{"compound": "wurtzite zinc monosulfide", "method": "DFT (PBE)", "single-crystal elastic constant C33 [GPa]": 136.3, "single-crystal elastic constant C44 [GPa]": 27.64, "lab value": "C33 = 140 GPa (single crystal, ultrasonic), C44 = 28.6 GPa"}
{"compound": "ordered Ba0.5Sr0.5Pt5", "space_group": "P6/mmm, hexagonal", "method": "AM05", "remark": "doubtful: it includes the strain energy of another functional's geometry", "formation enthalpy [eV atom⁻¹]": -0.4}
{"compound": "lutetium orthoniobate", "space_group": "P-4m2, tetragonal", "method": "DFT (r2SCAN)", "remark": "doubtful: it includes the strain energy of another functional's geometry", "formation enthalpy [eV atom⁻¹]": -3.2}
{"compound": "LaTiTaO6", "space_group": "Pna21, orthorhombic", "method": "DFT (PBE)", "longest O bond length in the first coordination shell [Å]": 2.168}
{"compound": "elemental ruthenium", "system": "+1% biaxial strain in the (0001) plane, other dimensions held", "method": "DFT-LDA", "electronic density of states near the Fermi level (within about 0.2 eV) [states/eV per atom]": 0.782, "average vF [10⁵ m/s]": 6.874}
{"compound": "antiperovskite Rb3AuO", "space_group": "Pm-3m", "method": "LDA (VWN)", "remark": "doubtful: the gap is so narrow that the bands may be crossed or inverted", "theoretical band gap Eg [eV]": 0.0}
{"compound": "indium monoarsenide", "system": "+1.5% uniaxial strain along [111]", "method": "DFT-LDA", "cell length a [Å]": 6.043, "density [g/cm3]": 5.712, "avg. NN distance rNN [Å]": 2.613, "shortest In–neighbor distance in the first coordination shell [Å]": 2.613, "longest In bond length in the first coordination shell [Å]": 2.627, "avg. transverse strain εT [%]": -0.360, "lab value": "unstrained InAs (sphalerite, F-43m): density = 5.66 g/cm³; unstrained InAs (zincblende, F-43m): a = 6.058 Å (300 K)"}
{"compound": "silicon(IV) oxide", "space_group": "R32, rhombohedral", "method": "rigid-ion Morse (force field)", "bulk modulus [GPa]": 65, "lab value": "SiO2 (phase not stated): bulk modulus = 38 GPa (silica)"}
{"compound": "Rb2Li2AsBr", "space_group": "R3m", "system": "on the lattice of K2Li2AsBr", "method": "DFT-LDA", "remark": "doubtful: the gap is so narrow that the bands may be crossed or inverted", "theoretical minimum vertical band gap [eV]": 0.362}
{"compound": "Rb2NiTe2", "space_group": "Immm, orthorhombic", "system": "+4.5% shear strain between [100] and [010]", "method": "DFT (PBE)", "lowest ω_opt(Γ) (< 0 if imaginary) [cm-1]": 37.28}
{"compound": "Hf2TiCrN4", "space_group": "P2/m, monoclinic", "system": "+3% biaxial strain in the (100) plane", "method": "DFT (PBEsol)", "magnetic moment [μB/atom]": 0.2}
{"compound": "Cd4Zn2S3Se3", "space_group": "P3m1, trigonal", "system": "-0.75% biaxial strain in the (0001) plane", "method": "Stillinger-Weber (force field)", "E(ε) − E(0) [meV/atom]": 1.189, "average in-plane normal stress (+ tensile, − compressive) [GPa]": -1.034}
{"compound": "LiFeTiO4", "space_group": "C2, monoclinic", "method": "DFT (PBE)", "magnetic moment [μB/atom]": 0.0, "lab value": "LiFeTiO4 (spinel, Fd-3m): saturation moment per atom = 0.02 μB (quenched from 1000 °C)"}
{"compound": "HfTiSi2O8", "space_group": "Immm", "method": "DFT (r2SCAN)", "density [g/cm3]": 5.913, "avg. NN distance rNN [Å]": 1.833, "cell length a [Å]": 5.739, "unit cell dimension b [Å]": 6.263, "unit-cell parameter c [Å]": 6.415, "mean bond length between the Ti site and its 6 nearest neighbours [Å]": 1.963}
{"compound": "Ag3CuCo2Sn2", "space_group": "P-4m2, tetragonal", "method": "PET-OMat-S (machine-learned potential)", "lowest ω_opt(Γ) (< 0 if imaginary) [cm-1]": 31.79}
{"compound": "In5SbAs4", "space_group": "Cm", "method": "GFN1-xTB (tight binding)", "remark": "without LO-TO splitting", "highest-frequency Γ mode without LO–TO splitting [cm-1]": 230}
{"compound": "Mg2CdZnO4", "space_group": "P3m1, trigonal", "system": "+6.75% shear strain between [1-100] and [0001]", "method": "DFT-LDA", "E(ε) − E(0) [meV/atom]": 5.886, "shear stress [GPa]": 2.206}
{"compound": "TiSnSe4", "system": "sheet", "method": "DFT (PBEsol)", "avg. NN distance rNN [Å]": 2.583, "thickness between the outermost atoms [Å]": 3.150, "cell length a [Å]": 3.587, "unit cell dimension b [Å]": 6.521, "mean bond length between the Ti site and its 6 nearest neighbours [Å]": 2.562}
{"compound": "TiC", "space_group": "P3m1", "method": "DFT (PBEsol)", "electronic density of states near the Fermi level (within about 0.2 eV) [states/eV per atom]": 0.572}
{"compound": "Hf2SnSiO8", "space_group": "I-4m2", "system": "-3% biaxial strain in the (001) plane", "method": "DFT (PBE)", "cell length a [Å]": 6.545, "unit-cell parameter c [Å]": 6.555, "density [g/cm3]": 7.473, "avg. NN distance rNN [Å]": 1.833, "shortest Si–neighbor distance in the first coordination shell [Å]": 1.653, "longest Si bond length in the first coordination shell [Å]": 1.653}
{"compound": "ordered In1.5Ga0.5S3", "space_group": "R3, rhombohedral", "method": "SCAN", "directionally averaged hole effective mass (harmonic mean) [m_0]": 0.702}
{"compound": "Pb2TiRuO6", "space_group": "I4/m, tetragonal", "system": "+0.8% uniaxial strain along [001]", "method": "hybrid DFT (HSE06)", "magnetic moment [μB/atom]": 0.2}
{"compound": "ZnP4", "space_group": "P21/c", "method": "DFT (PBEsol)", "lowest ω_opt(Γ) (< 0 if imaginary) [cm-1]": 24.75}
{"compound": "GaIn2As2Sb", "space_group": "P3m1, trigonal", "method": "DFT-LDA", "formation enthalpy [eV atom⁻¹]": -0.1}
{"compound": "ordered Sn0.5Si0.5Se2", "space_group": "I-4, tetragonal", "method": "DFT (PBE)", "theoretical minimum vertical band gap [eV]": 1.649}
{"compound": "In2GaAsSb2", "space_group": "Pmn21, orthorhombic", "system": "+1.2% uniaxial strain along [100]", "method": "DFT (PBEsol)", "longest As bond length in the first coordination shell [Å]": 2.684, "avg. transverse strain εT [%]": -0.312}
{"compound": "BaPO3", "space_group": "P21/c, monoclinic", "system": "+1.5% uniaxial strain along [100]", "method": "DFT (PBEsol)", "directionally averaged hole effective mass (harmonic mean) [m_0]": 3.111, "E(ε) − E(0) [meV/atom]": 0.436, "applied uniaxial stress (σ > 0 for tension) [GPa]": 0.588}
{"compound": "CuNiO2", "space_group": "P4/mmm", "method": "DFT (PBEsol)", "remark": "doubtful", "formation enthalpy [eV atom⁻¹]": -0.5}
{"compound": "ordered Si0.25Ge1.75Mo", "space_group": "Pm, monoclinic", "method": "PET-OMAD-S (machine-learned potential)", "Hill shear modulus [GPa]": 109.6, "Hill-averaged Young's modulus [GPa]": 270.9, "polycrystalline Poisson's ratio ν (Hill average)": 0.235, "vL (polycrystal) [km s⁻¹]": 6.160, "polycrystalline transverse sound velocity [km s⁻¹]": 3.624, "Debye characteristic temperature from elastic data [K]": 482.1}
{"compound": "Y7AlN8", "space_group": "Cm, monoclinic", "method": "MACE-MPA-0+D3(BJ) (machine-learned potential)", "remark": "without LO-TO splitting", "highest-frequency Γ mode without LO–TO splitting [cm-1]": 558}
{"compound": "ordered Hg0.5Zn0.5S", "space_group": "P3m1, trigonal", "system": "-3.6% biaxial strain in the (0001) plane", "method": "Stillinger-Weber (force field)", "V/N [Å^3/atom]": 22}
{"compound": "InGa2Al3N6", "space_group": "P3m1", "method": "mBJ", "directionally averaged hole effective mass (harmonic mean) [m_0]": 0.928}